rutile GeO2 (P42/mnm) (+1% uniaxial strain along [110]) was studied in DFT-r2SCAN, where its mean atomic volume equals 9.4 Å³/atom. Experiment gives unstrained GeO2 (P42/mnm) a volume of 9.22 Å³/atom (diffraction).